Computed values

α-VIr (Cmmm) by revTPSS → lattice constant a 5.759 Å, lattice constant b 6.685 Å, lattice constant c 2.785 Å [experiment: a = 5.791, b = 6.756, c = 2.796 Å (diffraction, on the paper's own axes)]
C40 CrSi2 (P6222) by HSE06 → lattice constant a 4.350 Å, lattice constant c 6.280 Å [experiment: a = 4.428, c = 6.369 Å (hexagonal C40)]
Ba₂GdInSe₅ (Cmc2₁, No. 36) by LDA → lattice constant a 4.220 Å, lattice constant b 18.377 Å, lattice constant c 12.991 Å [experiment: a = 4.269, b = 18.79, c = 13.269 Å (153 K, diffraction, on the paper's own axes)]
B1 NaH by r2SCAN → lattice constant a 4.806 Å [experiment: a = 4.88 Å (rock salt, X-ray diffraction)]
FeB-type LaSi by r2SCAN0 → lattice constant a 8.437 Å, lattice constant b 4.021 Å, lattice constant c 6.073 Å [experiment: a = 8.392, b = 3.999, c = 6.062 Å (X-ray diffraction, on the paper's own axes)]
α-BiTaO₄ by optB86b-vdW → lattice constant a 5.679 Å, lattice constant b 11.788 Å, lattice constant c 4.989 Å [experiment: a = 5.638, b = 11.773, c = 4.961 Å (diffraction, on the paper's own axes)]
EuRu₄Sb₁₂ (Im-3, No. 204) by BLYP → lattice constant a 9.604 Å [experiment: a = 9.282 Å (filled skutterudite)]
GdPt2 (Fd-3m) by PBE0 → lattice constant a 7.678 Å [experiment: a = 7.577 Å (C15 Cu2Mg type)]
CoSn-type RhPb by revPBE+D3 → lattice constant a 5.668 Å, lattice constant c 4.442 Å [experiment: a = 5.678, c = 4.428 Å (CoSn type, X-ray diffraction)]
hexagonal LaBr₃ (P6₃/m, No. 176) by LDA → lattice constant a 7.793 Å, lattice constant c 4.418 Å [experiment: a = 7.97, c = 4.51 Å (Y(OH)3 type)]
2H-MoSe2 (P63/mmc) by r2SCAN → lattice constant a 3.320 Å, lattice constant c 13.643 Å [experiment: a = 3.292, c = 12.936 Å (X-ray diffraction)]
tetragonal CdP₂ by r2SCAN+D3 → lattice constant a 5.284 Å, lattice constant c 19.742 Å [experiment: a = 5.277, c = 19.753 Å]